Formula & Symmetry & Case & Theory & Result & observed \\
\hline
GaFe$_2$Y$_6$ & Immm, No. 71 & (011) surface plane & DFT (r2SCAN) & surface energy 1.19 J/m2 & - \\
Mo$_2$AlCuN$_4$ & R$\bar{3}$m, No. 166 & - & hybrid DFT (HSE06) & computed band gap 0.85 eV & - \\
TaSc$_2$FeS$_6$ & P3m1, No. 156 & - & r2SCAN+rVV10 & density 4.22 g/cm³; energy above competing phases 73 meV/atom; cohesive energy 5.54 eV/atom & - \\
Sc$_2$MgS$_4$ & P2/m, No. 10 & - & DFT (r2SCAN) & volume 20.2 Å³/atom & Sc2MgS4 (Fd-3m): volume 21.43 Å³/atom (diffraction) \\
V$_2$Hf & I4$_1$/amd, No. 141 & - & DFT (r2SCAN) & largest atomic moment 1.07 μB; magnetisation 0.00 T; size of the spin polarisation at Fermi level 0.00 %; lead of parallel spins over the best other order -21.1 meV per magnetic atom & - \\
Ti4FeCoRh4Sn4 & P-42m & double counting: fixed, bands: r2scan, kelvin: 600 & r2SCAN+DMFT at 600 K with a fixed double counting, paramagnetic & paramagnet's gap by DMFT 0.0 eV; paramagnet's largest lasting local moment along one axis by DMFT 0.92 μB; largest instantaneous local moment along one axis by DMFT 1.80 μB & - \\
In$_2$Ni$_2$O$_5$ & P$\bar{1}$, No. 2 & - & r2SCAN+U & density 6.74 g/cm³; energy above competing phases 92 meV/atom & - \\
Hg$_2$CaO$_3$ & C2/m, No. 12 & - & DFT (r2SCAN) & formation energy -1.38 eV/atom & - \\
anticotunnite Li$_2$O & - & element: Li & GIPAW in r2SCAN-L, on the structure from r2SCAN & mean shift of ⁷Li 2.7 ppm; largest span of ⁷Li's shielding 4.9 ppm & - \\
K2NiF4-type Ba2RuO4 & I4/mmm & - & DFT (r2SCAN) & formation energy -2.26 eV/atom & - \\
AuSr$_2$Sb & Fm$\bar{3}$m, No. 225 & - & r2SCAN+rVV10 & net magnetic moment 0.00 μB/atom & - \\
MoPbRa$_2$O$_6$ & C2/m, No. 12 & - & hybrid DFT (HSE06) & formation energy -2.14 eV/atom & - \\